DFT results

WMoO6 in P-1 by r²SCAN+U => high-frequency dielectric constant 5.26, frequency of the lowest Γ-point optical mode 57 1/cm, highest zone-centre vibrational frequency including the LO shift 1052 1/cm, lowest IR-active phonon frequency 74 1/cm, Δn(0) 7.81
orthorhombic B4 La1 W1 in Pbam, (110) surface by r2SCAN => E_surf 2.1 J m-2
monoclinic As1 Si1 in P21/m by r2SCAN => calculated density 3.44 g cm⁻³, E_compound − E_competing phases 39 meV per atom, crystal binding energy relative to isolated atoms 3.85 eV atom⁻¹ [experimental value: As1 Si1 (C2/m): density = 3.76 g/cm³]
rhombohedral F6 Ga1 Mo1 in R-3 by r²SCAN+U+rVV10 => calculated density 4.74 g cm⁻³, E_compound − E_competing phases -6 meV per atom
trigonal As2 Mg1 O6 in P-31m by r2SCAN => calculated density 5.01 g cm⁻³, E_compound − E_competing phases -49 meV per atom, crystal binding energy relative to isolated atoms 4.49 eV atom⁻¹
Mg2TeSe in P3m1 by r²SCAN+rVV10 => calculated density 3.58 g cm⁻³, E_compound − E_competing phases 35 meV per atom, crystal binding energy relative to isolated atoms 3.43 eV atom⁻¹
tetragonal Ga2 Mo1 Sn1 Ta8 in P42/mmc, (001) surface by r2SCAN => E_surf 2.2 J m-2
orthorhombic Ni3 S2 Se1 in Imm2 by r2SCAN => transport spin polarization (negative if minority spins dominate) 2 %, minimum plasma energy ħω_p over all directions 2.57 eV, plasma frequency maximized over polarization directions 5.04 eV, ρλ product 12.1 10⁻¹⁶ Ω m², resistivity–mean free path product along the most favorable axis 7.8 10⁻¹⁶ Ω m², (ρλ)_max (worst axis) 24.1 10⁻¹⁶ Ω m²
L-SbOF by r2SCAN => V/N 18 Å^3/atom [experimental value: volume = 16.62 Å³/atom (diffraction)]
HgBe3Te4 in I-42m by r²SCAN+rVV10 => V/N 25 Å^3/atom
cubic O12 Sc2 Si3 Sr3 in Ia-3d by r²SCAN0 => calculated energy gap 6.6 eV
KTaO3 in Pm-3m by a symmetry test for piezoelectricity => maximum thickness-mode coupling k_t² for longitudinal bulk acoustic waves 0.0 %, d_33,max 0.0 pC/N, magnitude of d_33 along [001] 0.0 pC/N, e_33,max 0.00 C/m2, largest thin-film transverse piezoelectric coefficient e31,f 0.00 C/m2, g_33,max 0.0 mV m/N
Fe8Co7Ni in Pm-3m, transition: Curie by r²SCAN linear response => Curie temperature T_C in the mean-field approximation (linear-response method) 2953 K, linear-response Curie–Weiss temperature Θ_CW 2458 K, linear-response magnon bandwidth W 1400 meV
Ba2CuO3 in Immm by r²SCANh => magnetic moment per atom 0.0 μB per atom
monoclinic Cr1 Li2 O3 in C2/c by r²SCAN+U => V/N 10 Å^3/atom
orthorhombic B4 N2 O3 in Fmm2 by r²SCAN+rVV10 => formation energy from the elements -2.0 eV atom⁻¹